Simulation summary

r²SCAN predicts that Mn3Sn in P6_3/mmc ((0001)-plane biaxial strain: +1.6%) has a calculated energy gap of 0.0 eV.
WC gives ZrHfCN in R3m (at the lattice parameters of ZrTaCN) a calculated energy gap of 0.0 eV.
PBE+D4 gives a 2D form of ordered InSe0.5S0.5 (in-plane strain: +1.5%, biaxial) a calculated energy gap of 1.5 eV.
mBJ predicts that orthorhombic Ag2SO4 in Fddd (-3% biaxial strain in the (100) plane, other dimensions held) has a calculated energy gap of 3.3 eV. As measured, unstrained Ag2SO4 (orthorhombic, Fddd) has a band gap of 3.86 eV (powder, 300 K, UV-vis-NIR diffuse reflectance).
HSE06 predicts that NbAs in I4_1md (at the lattice parameters of NbP) has a calculated energy gap of 0.0 eV. When unstrained NbAs (I41md) is measured, the band gap is 0 eV (metallic, no gap).
LDA predicts that ordered Ga0.5Al0.5As0.5Sb0.5 in R3m ([0001] axis strained uniaxially by +2%) has a calculated energy gap of 0.3 eV.
LDA predicts that Si2CO6 in C2 has a calculated energy gap of 7.3 eV.
HSE06@PBE gives a sheet of InGaS2 a calculated energy gap of 3.0 eV.
PBEsol gives CoCu3Al8 in C2 (+1% biaxial strain in the (001) plane) a calculated energy gap of 0.0 eV.
HSE06@PBE gives wurtzite CdSe a calculated energy gap of 1.4 eV. In the lab, it shows a band gap of 1.74 eV (hexagonal).
WC predicts that Ca4ZnO5 in I4/mmm ([001] axis strained uniaxially by +0.8%) has a calculated energy gap of 2.5 eV.
GW (G0W0@PBE) predicts that ordered Sc0.5In0.5N in P4/mmm ([110] axis strained uniaxially by -3%) has a calculated energy gap of 1.3 eV.
GW (G0W0@PBE) gives beta-GaN a calculated energy gap of 2.4 eV. In the lab, GaN (F-43m) shows a band gap of 3.3 eV (zincblende, 0 K).
PBE predicts that Sc2BN3 in P-3m1 (remark: doubtful: so small a gap may close between the k-points) has a calculated energy gap of 0.0 eV.
LDA gives ZrNbO4 in P-4m2 a calculated energy gap of 0.0 eV.
HSEsol predicts that B1 CdS has a calculated energy gap of 1.1 eV. Measurements on CdS (P63mc) find a band gap of 2.5 eV.